Crystal & Space group & System & Theory & Remark & Result & measured \\
\hline
Th$_{2}$O(PO$_{4}$)$_{2}$ & #64 & F substituting for O, 4a (0, 0, 0) & HSE06 & - & trap level E$_{t}$ − E$_{v}$ (0/+) 5.99 eV; trap depth E$_{c}$ − E$_{t}$ (0/+) 0.96 eV & - \\
KCuS & #62 & interstitial Cu, in the growth regime where the defect forms most readily & r²SCAN+rVV10 with HSE06 band edges & - & defect formation energy ΔH$_{D}$,q (q = +1, E$_{F}$ = E$_{V}$) -0.01 eV; defect formation energy ΔH$_{D}$,q (q = 0, E$_{F}$ = E$_{V}$) 2.10 eV; defect formation energy ΔH$_{D}$,q (q = -1, E$_{F}$ = E$_{V}$) 4.49 eV & - \\
BaGeTeO$_{6}$ & #188 & N substituting for O & r²SCAN with HSE06 band edges & - & unpaired-spin count for q = +1 2; unpaired-spin count for q = 0 1; unpaired-spin count for q = -1 0.00 & - \\
LaNbO4 & I41/a & La on Nb's site & DD-RSH-CAM & - & trap level E$_{t}$ − E$_{v}$ (2-/0) 2.27 eV; trap depth E$_{c}$ − E$_{t}$ (2-/0) 4.78 eV & - \\
monoclinic ZnSiO$_{3}$ pyroxene(010) surface & - & terminated by Zn (out of ZnO$_{2}$) over 2 O (out of ZnO$_{2}$) and Zn, from the bulk band edges & HSE06 & - & VBM depth below vacuum 8.4 eV & - \\
Hg$_{2}$CdZnS$_{4}$ & #121 & H interstitial & r²SCAN with HSE06 band edges & - & trap level E$_{t}$ − E$_{v}$ (0/+) 1.36 eV; trap depth E$_{c}$ − E$_{t}$ (0/+) 0.01 eV & - \\
La$_{2}$Ti$_{2}$O$_{7}$ & #4 & O vacancy, 2a (0.4, 0.76, 0.06) & DD-RSH-CAM & further charges may be stable & PL FWHM (300 K, hole capture, initial charge +1) 0.77 eV & - \\
cubic BAs & - & As-on-B antisite defect & r²SCAN with HSE06 band edges & further charges may be stable & unpaired-spin count for q = +2 0.00; unpaired-spin count for q = +1 1; unpaired-spin count for q = 0 0.00 & - \\
SiSe$_{2}$ & #122 & As substituting for Si, in the growth regime where the defect forms most readily & r²SCAN+rVV10 with HSE06 band edges & further charges may be stable & formation energy for E$_{F}$ in the middle of the band gap 0.88 eV & - \\
In0.489Al0.511Sb & F-43m & random alloy & r²SCAN+rVV10 & - & ΔE$_{f}$ -0.2 eV/atom & - \\
ferroelectric LiNbO$_{3}$ & - & Y substituting for Nb & HSE06 & - & trap level E$_{t}$ − E$_{v}$ (2+/4+) 1.19 eV; trap depth E$_{c}$ − E$_{t}$ (2+/4+) 3.94 eV; trap level E$_{t}$ − E$_{v}$ (2-/2+) 1.44 eV; trap depth E$_{c}$ − E$_{t}$ (2-/2+) 3.68 eV & - \\
BaFe$_{2}$As$_{2}$(101) surface & #139 & terminated by half a layer of Ba over Fe & r²SCAN & - & vacuum work function 2.6 eV & BaFe2As2 (122-type iron arsenide, I4/mmm): work function = 1.8 eV ((001) face, photoemission spectroscopy) \\
CuSi$_{2}$P$_{3}$ & #9 & C substituting for P, Wyckoff position 4a at (0.12, 0.25, 0.88), chemical potentials most favourable to the defect & r²SCAN with HSE06 band edges & - & defect formation energy ΔH$_{D}$,q (q = 0, E$_{F}$ = E$_{V}$) 1.85 eV; defect formation energy ΔH$_{D}$,q (q = -1, E$_{F}$ = E$_{V}$) 1.89 eV & - \\
Sc$_{2}$Se$_{2}$S & #12 & Br substituting for Se & HSE06 & - & trap level E$_{t}$ − E$_{v}$ (0/+) 1.52 eV; trap depth E$_{c}$ − E$_{t}$ (0/+) 0.01 eV & - \\
InTe & R-3m & I on Te's site, in the growth that favours it most & r²SCAN+rVV10 with HSE06 band edges & further charges may be stable & defect formation energy ΔH$_{D}$,q (q = +1, E$_{F}$ = E$_{V}$) 0.39 eV; defect formation energy ΔH$_{D}$,q (q = 0, E$_{F}$ = E$_{V}$) 1.31 eV; defect formation energy ΔH$_{D}$,q (q = -1, E$_{F}$ = E$_{V}$) 2.04 eV & - \\
HoWB$_{4}$(100) surface & #55 & terminated by B (out of HoWB) over B, HoW (out of HoWB) and B, from the bulk band edges & HSE06 & 4f levels left out & E$_{vac}$ − E$_{CBM}$ 4.2 eV & - \\